{"formula": "wurtzite HgS", "sg": "P63mc", "xc": "r²SCAN", "remark": "doubtful", "volume [Å^3/atom]": 26, "lab value": "HgS (F-43m): volume = 25.05 Å³/atom (diffraction)"}
{"formula": "Co2WMoO8", "sg": "P2", "case": "-3.6% uniaxial strain along [100]", "xc": "PET-OMat-S (machine-learned potential)", "volume [Å^3/atom]": 11}
{"formula": "Si7C6Ge", "sg": "R3m", "xc": "rev-vdW-DF2", "volume [Å^3/atom]": 12}
{"formula": "ThFe2", "sg": "Fd-3m", "case": "at 12 gigapascals", "xc": "MACE-MPA-0 (machine-learned potential)", "volume [Å^3/atom]": 15, "lab value": "ThFe2 (I4/mmm) at ambient pressure: volume = 26.69 Å³/atom (diffraction)"}
{"formula": "GeSiN2O", "sg": "P2_1", "case": "-1.2% isotropic strain within the (001) plane", "xc": "PBEsol", "volume [Å^3/atom]": 13}
{"formula": "TaW4CN4", "sg": "P-6m2", "xc": "PET-OMAD-S (machine-learned potential)", "volume [Å^3/atom]": 10}
{"formula": "Zn3InGaO6", "sg": "R3m", "xc": "SevenNet-0 (machine-learned potential)", "volume [Å^3/atom]": 12}
{"formula": "MoVC2", "sg": "Pmma", "case": "+1% isotropic strain within the (010) plane", "xc": "PET-MAD-S 1.6 (machine-learned potential)", "volume [Å^3/atom]": 10}